Simulation summary

Calculations on a nanosheet of CuSb$_4$AlTe$_8$ (space group No. 12) (2-layer) with rev-vdW-DF2 yield an electron affinity of 3.49 eV.
With PBE+D3(BJ), we obtain for a nanosheet of Hf$_2$ZrS$_3$Se$_3$ (space group No. 8) (2-layer) an electron affinity of 5.14 eV.
Calculations on a nanosheet of boron nitride (BN) (+1.6% in-plane biaxial strain) with PBEsol+D3(BJ) yield an electron affinity of 1.43 eV.
With PBEsol, we obtain for a (11-20)-oriented surface of K$_4$HgP$_2$ (space group No. 166) (slab thickness = 8.4 Å) an electron affinity of 2.40 eV.
With PBEsol+D3, we obtain for the (100) surface of InGaAlAs3 (space group Imm2) (10.3 Å film) an electron affinity of 4.36 eV.
With r2SCAN+D4, we obtain for a nanosheet of BiSb$_3$Te$_6$ (space group No. 6) (2-layer) an electron affinity of 4.25 eV.
With RPBE+D3, we obtain for a sheet of BiSb3Se3Te3 (space group Cm) (2 layers) (remark: doubtful) an electron affinity of 4.20 eV.
Calculations on a sheet of Sb2Se2Te (space group R-3m) (2 layers) with PBE0@PBE yield an electron affinity of 4.28 eV.
Calculations on a (0001)-oriented surface of hafnium(IV) carbide (HfC) (space group No. 194) (slab thickness = 7.0 Å) with WC yield an electron affinity of 3.34 eV.
Calculations on a (11-20)-oriented surface of Ge$_3$Si (space group No. 160) (d$_{slab}$ = 7.9 Å, hydrogen termination) with PBE yield an electron affinity of 3.08 eV.
Calculations on a nanosheet of tungsten(IV) sulfide (WS$_2$) (space group No. 194) (2-layer) with r²SCAN yield an electron affinity of 3.96 eV. In experiments on WS2 (R3m), the electron affinity is 3.62 eV (film, 1 layer, inverse photoemission with UPS).
Calculations on a nanosheet of 1T-hafnium(IV) sulfide (2-layer) with vdW-DF2 yield an electron affinity of 5.37 eV.
With PBE, we obtain for a (001)-oriented surface of KSbS$_2$ (space group No. 15) (slab thickness = 14.8 Å) an electron affinity of 3.32 eV.
Calculations on a (11-20)-oriented surface of InAl$_4$Sb$_5$ (space group No. 160) (slab thickness = 6.7 Å) with r²SCAN yield an electron affinity of 4.77 eV.
Calculations on the Cl$_{Br}$[0] defect in a sheet of Ti$_2$N$_2$ClBr (cell size N$_{atoms}$ = 24) with PBE (remark: doubtful) yield an electron affinity of 5.71 eV.
Calculations on a (100)-oriented surface of CuBiSCl$_2$ (space group No. 63) (slab thickness = 4.0 Å) with PBEsol+D3 yield an electron affinity of 4.56 eV.